Calculations on Ag3AuO2 (R-3m) with DFT-PBEsol yield a direction-averaged hole mass mh (harmonic mean) of 0.384 m0.
Calculations on MgWO4 (P21/c) with DFT-r2SCAN (remark: doubtful: two programs disagree under PBEsol) yield an electron effective mass m* of 3.07 m0.
With HSE03, we obtain for AgNi2AlO4 (I-42m) (+2.4% (110) biaxial strain) an atomic volume of 12.0 Å³/atom.
Calculations on KBSiS4 (I-4) with DFT (LDA) yield a ΔHf of -0.78 eV atom⁻¹.
Calculations on TaVSi2 (P2/m) with PET-OMAD-S (machine-learned potential) yield a ΔHf of -0.32 eV atom⁻¹.
With DFT-PBEsol, we obtain for LiTlCl2 (Cmcm) (+1.5% (010) biaxial strain) an atomic volume of 25.1 Å³/atom.
With DFT-r2SCAN, we obtain for AlGaTe3 (Cc) (-2% (100) biaxial strain) a lowest optical phonon frequency at Γ (imaginary shown as negative) of 38.14 cm-1.
With rigid-ion Morse (force field), we obtain for MgZnGeO4 (Imma) a B0 of 173 GPa.
With PET-OMat-S (machine-learned potential), we obtain for gupeiite (triiron silicide) an atomic volume of 10.9 Å³/atom. As measured, it has a volume of 11.34 Å³/atom (diffraction).
With optPBE-vdW, we obtain for TaW (Fd-3m) an atomic volume of 17.1 Å³/atom.
With BLYP, we obtain for ScInO3 (Pna21) a direction-averaged hole mass mh (harmonic mean) of 2.208 m0.
With DFT-HSE06, we obtain for LaPt3Al2 (P6/mmm) a computed Eg of 0.00 eV.
Calculations on Li6AsBi (P-6m2) with DFT-PBEsol yield a ΔHf of -0.61 eV atom⁻¹.
With DFT-r2SCAN, we obtain for BaBO3 (P1) (under an applied pressure of 1.5 GPa) (remark: doubtful: two programs disagree under PBEsol) a computed Eg of 4.00 eV.
With DFT-PBEsol, we obtain for TiPd5P (P4/mmm) an atomic volume of 14.6 Å³/atom.
With DFT-PBEsol, we obtain for CsScS2 (P63/mmc) (-4.5% uniaxial strain along [1-100], other dimensions held) an E_strain of 15.07 meV per atom and a tension-positive uniaxial stress of -4.323 GPa.
With DFT-PBEsol, we obtain for MgVSi (P4/nmm) (under an applied pressure of 4 GPa) an electronic DOS in a window of about ±0.2 eV centered on the Fermi energy of 0.504 states/eV per atom.
Calculations on HfCrN (P4/nmm) with HISS (remark: without LO-TO splitting) yield a highest-frequency Γ mode without LO–TO splitting of 599 cm-1.
Calculations on Co2N (dicobalt nitride) (Pnnm) ([001]–[100] shear strain: +5.4%) with DFT-r2SCAN (remark: without LO-TO splitting) yield a highest-frequency Γ mode without LO–TO splitting of 628 cm-1.
With HSE06+D3(BJ), we obtain for CuPS4 (P-1) an atomic volume of 22.8 Å³/atom.
With DFT-HSE06, we obtain for Y2BiO2 (I4/mmm) (uniaxial [100] strain of +3%) a lowest optical phonon frequency at Γ (imaginary shown as negative) of 56.05 cm-1.
With DSH, we obtain for Na3AsSe4 (I-42m) (in the Na3SbSe4 lattice) a computed Eg of 3.48 eV.
Calculations on Al3Pb (Pm-3m) with EAM (force field) yield a ΘD (elastic) of 139.5 K.
With DFT-HSE06, we obtain for CdMg2SeTe2 (C222) (remark: doubtful: the cell is unstable against strain in DFT) a B0 of 47 GPa.